orthorhombic Cd2Sn2STe3 (space group No. 47) / PET-OMAD-S (machine-learned potential) / frequency of the lowest Γ-point optical mode (negative values denote imaginary frequencies) -59.72 cm-1
tetragonal V2CrMn (space group No. 123) / HISS / second-order elastic constant C13 145.2 GPa / second-order elastic constant C33 529.9 GPa / second-order elastic constant C44 15.70 GPa / ν_VRH 0.396 / vL (polycrystal) 6.831 km s⁻¹ / polycrystalline transverse sound velocity 2.832 km s⁻¹
ZrGeO4 (space group I41/a) / DFT-HSE06 / calculated energy band gap 5.85 eV
La3CuTiSe7 (space group P63) / DFT-r2SCAN (remark: doubtful) / mh* (harmonic average over directions) 1.648 m_e
cubic MoMnAs (space group No. 215) / AM05 / electronic DOS in a window of about ±0.4 eV centered on the Fermi energy 0.476 states/eV per atom
LiCdPS4 (space group I-4) / DFT-HSE06 / D_calc 2.783 g/cm3 / mean nearest-neighbour (NN) spacing 2.169 Å / lattice parameter along the a axis 6.000 Å / lattice parameter c 9.233 Å / average nearest-neighbor distance at the 4-coordinate Li site 2.442 Å
MoTaNb2W4 (space group C2/m) / PET-OMat-S (machine-learned potential) / formation energy -0.07 eV/atom
tetragonal dipotassium oxide (space group No. 136) / MACE-MPA-0 (machine-learned potential) / V/N 27.0 Å³ per atom; vs measured: K2O (Fm-3m): volume = 22.22 Å³/atom (diffraction)
tetragonal BaNiPdP4 (space group No. 119), -0.5% axial strain in the [100] direction / r²SCAN+rVV10 / V/N 18.5 Å³ per atom
rhombohedral Ta7Pt6 (space group No. 166) / DFT-HSE06 / V/N 16.6 Å³ per atom
monoclinic Cs4HClBr2 (space group No. 10) / vdW-DF-C09 / calculated minimum vertical band gap 3.595 eV
Ca2WSeO8 (space group P2/c), +2.25% uniaxial strain along [100] / DFT-r2SCAN / mh* (harmonic average over directions) 2.347 m_e / strain energy Es 1.867 meV atom⁻¹ / tension-positive uniaxial stress 2.298 GPa
CrB3 (space group R-3m) / DFT-PBEsol / electronic DOS in a window of about ±0.2 eV centered on the Fermi energy 0.204 states/eV per atom / G_Hill 177.1 GPa / Young's modulus E in the Hill approximation 434.9 GPa / second-order elastic constant C11 575.5 GPa / second-order elastic constant C12 163.3 GPa / second-order elastic constant C13 194.7 GPa
rhombohedral Cd3Mg2Se4Te (space group No. 160) / DFT-r2SCAN / formation energy -0.97 eV/atom
Ir2AlInO8 (space group P-1) / MGGAC / electronic DOS in a window of about ±0.4 eV centered on the Fermi energy 0.382 states/eV per atom
Sr2UCu2S5 (space group C2/m) / DFT-r2SCAN / maximum spin magnetic moment on a single atom 2.083 μ_B
rhombohedral In2Ga5PBi6 (space group No. 160) / PET-OMAD-S (machine-learned potential) / bulk modulus K 40 GPa
BaCuZn3 (space group Pm-3m), on the lattice of BaPtZn3 / DFT-r2SCAN / mean nearest-neighbour (NN) spacing 2.648 Å / average nearest-neighbor distance at the 6-coordinate Cu site 2.445 Å
cubic Os2CoGe (space group No. 216) / PBEsol+DMFT / maximum PM-phase persistent d-shell moment 1.017 μ_B / highest instantaneous on-site magnetic moment of the d electrons 1.577 μ_B / mass enhancement m*/m 2.221
orthorhombic Ag2SnS2Te (space group No. 36), under uniaxial strain of +1.5% in the [100] direction, other dimensions fixed / DFT-HSE06 / mean nearest-neighbour (NN) spacing 2.518 Å / distance from sulfur to the closest atom in its first coordination shell 2.383 Å / longest S–X distance (X = first-shell neighbor) 2.597 Å
rhombohedral Zr6W (space group No. 148) / DFT-r2SCAN / lattice parameter along the a axis 13.09 Å / lattice parameter c 3.113 Å / D_calc 7.885 g/cm3 / mean nearest-neighbour (NN) spacing 2.832 Å
trigonal Fe7Co2 (space group No. 164) / DFT-r2SCAN / electronic DOS in a window of about ±0.2 eV centered on the Fermi energy 0.436 states/eV per atom / degree of spin polarisation around EF -51.21 % / maximum spin magnetic moment on a single atom 2.954 μ_B
Ti3Co3Ge2Si (space group P-62m), -2% uniaxial strain along [11-20] / DFT-PBEsol / net spin moment 0.00 μB/atom
hexagonal TiCu2Al (space group No. 194), under biaxial strain of -1.5% in the (0001) plane / DFT-r2SCAN / (0001) out-of-plane strain 0.901 %
Sr2CoO2Cl2 (space group I4/mmm) / rev-vdW-DF2 / electronic DOS in a window of about ±0.2 eV centered on the Fermi energy 0.455 states/eV per atom / degree of spin polarisation around EF -79.75 % / maximum spin magnetic moment on a single atom 1.989 μ_B
monoclinic OsSe4 (space group No. 12) / optB86b-vdW / electronic DOS in a window of about ±0.2 eV centered on the Fermi energy 0.327 states/eV per atom
H4MnSb3NS6 (space group R3) / DFT-PBEsol (remark: doubtful) / mh* (harmonic average over directions) 0.723 m_e
tetragonal MoCoFe2 (space group No. 123) / DFT-PBEsol / V/N 11.3 Å³ per atom
rhombohedral TaCu (space group No. 166) / PET-MAD-S 1.6 (machine-learned potential) / frequency of the lowest Γ-point optical mode (negative values denote imaginary frequencies) 93.82 cm-1
tetragonal Mg2HfIn (space group No. 123) / SCAN+rVV10 / V/N 20.5 Å³ per atom
orthorhombic Zr2CoRh (space group No. 65) / DFT-r2SCAN / electronic DOS in a window of about ±0.2 eV centered on the Fermi energy 0.844 states/eV per atom
rhombohedral TaV2MoO6 (space group No. 146), under biaxial strain of -1.6% in the (0001) plane / PET-OMat-S (machine-learned potential) (remark: doubtful: it relaxed to a cell whose proportions differ from the given one's by over 8%) / V/N 11.9 Å³ per atom